Calculated properties

GGA-PBEsol run on HfScCo4Si4 in No. 65 finished: volume = 13 Å³/atom
SCAN run on nitratine (NaNO3) in No. 167, under 2.5 GPa pressure finished: volume = 11 Å³/atom [measured: NaNO3 (R-3c) at ambient pressure: volume 12.69 Å³/atom (diffraction)]
GGA-PBEsol run on AuCu3-type YIn3 finished: volume = 24 Å³/atom [measured: volume 24.33 Å³/atom (diffraction)]
GGA-PBE run on BAl2As2Sb in No. 119 finished: volume = 22 Å³/atom
SevenNet-0 (machine-learned potential) run on δ′-NbN in P63/mmc finished: volume = 11 Å³/atom [measured: volume 10.55 Å³/atom (diffraction)]
GGA-PBEsol run on Pt3Au in No. 221 finished: volume = 15 Å³/atom
GGA-PBEsol run on half-Heusler TiNiSi finished: volume = 14 Å³/atom [measured: TiNiSi (Pnma): volume 13.19 Å³/atom (diffraction)]
PW91 run on Pt2Si3 in No. 164 finished: volume = 16 Å³/atom
DFT-LDA run on L12 ZrIr3 finished: volume = 15 Å³/atom [measured: volume 15.29 Å³/atom (diffraction)]
PET-MAD-S 1.6 (machine-learned potential) run on LiScS2 in No. 166, uniaxially strained by +2.25% along [1-100] finished: volume = 18 Å³/atom
revPBE run on α-WC finished: volume = 11 Å³/atom [measured: volume 10.38 Å³/atom (300 K, diffraction)]
PET-OMAD-S (machine-learned potential) run on Sr2CaNSb in P4/mmm finished: volume = 25 Å³/atom
GGA-PBE run on alpha-Ti in P63/mmc finished: volume = 17 Å³/atom [measured: volume 17.64 Å³/atom (diffraction)]
GGA-PBEsol run on K4ZnAs2 in R-3m finished: volume = 36 Å³/atom [measured: volume 36.67 Å³/atom (293 K, diffraction)]
GGA-PBEsol run on AgCuSn in No. 160 finished: volume = 18 Å³/atom
bond-order (force field) run on wurtzite CdSe in P63mc finished: volume = 28 Å³/atom [measured: volume 28.05 Å³/atom (diffraction)]